InAl$_{2}$AsSb$_{2}$ (space group Imm2, orthorhombic), (010) slab, 6.5 Å slab / r²SCAN+rVV10 (remark: doubtful: it includes the strain energy of another functional's geometry) / surface energy per unit area 0.8 J/m^2
TiAu$_{4}$ (space group C2/m, monoclinic), Li substitutional on Au (LiAu), 1-in-24 replacement / SevenNet-l3i5 (machine-learned potential) / substitution energy -0.8 eV
Y$_{2}$LuSc$_{3}$Pd$_{6}$ (space group Immm, orthorhombic) / optB88-vdW (remark: doubtful: it includes the strain energy of another functional's geometry) / E$_{form}$ -0.9 eV/atom
Cd$_{3}$Hg$_{2}$Zn$_{3}$S$_{8}$ (space group P3m1, trigonal) / DD-RSH-CAM+SOC / theoretical largest eigenvalue gap in the neighborhood of the Fermi level 1.990 eV / theoretical energy gap between occupied and unoccupied states 1.990 eV
NiC$_{4}$N$_{2}$H$_{8}$O$_{4}$ (space group C2/m, monoclinic), isolated sheet, 1-layer / rVV10 / total magnetic moment per atom 0.1 Bohr magnetons per atom
tungsten sulfide selenide (space group P$\bar{6}$m2, hexagonal), neutral S vacancy defect (VS), supercell of 24 atoms / rev-vdW-DF2 / theoretical largest eigenvalue gap in the neighborhood of the Fermi level 0.256 eV / theoretical energy gap between occupied and unoccupied states 0.256 eV [expt.: WSeS (P3m1): optical gap = 1.84 eV (film, 1 layer, photoluminescence band centre)]
Ba$_{3}$In$_{2}$Ge$_{4}$ (space group C2/m, monoclinic) / r²SCAN / electronic density of states near the Fermi level (within about 0.4 eV) 0.169 states/eV per atom
Sc3RuCoGa4 (space group P-6) / MACE-MPA-0 (machine-learned potential) / E$_{form}$ -0.6 eV/atom
TaCuAl$_{6}$ (space group P4/mmm, tetragonal), neutral Al vacancy defect (VAl) (next to 8 Al and 4 Cu), 32-site supercell, all Δμ = 0 relative to the elemental phases / r²SCAN-L (remark: doubtful: it includes the strain energy of another functional's geometry) / defect formation enthalpy ΔH$_{f}$ -0.2 eV
CaTl$_{2}$O$_{4}$ (space group Cmcm, orthorhombic), In substitutional on Tl (InTl), 1-in-12 replacement / GW (G0W0 from r²SCAN) / theoretical largest eigenvalue gap in the neighborhood of the Fermi level 0.908 eV / theoretical energy gap between occupied and unoccupied states 0.908 eV
TaZn$_{8}$ (space group I4/mmm, tetragonal) / r²SCAN / average volume per atom 14 A^3/atom
UCu$_{2}$As$_{2}$ (space group P$\bar{3}$m1, trigonal), (11$\bar{2}$0) slab, 4.0 Å slab / HSE / largest single-site spin moment (m$_{max}$) 1.953 Bohr magnetons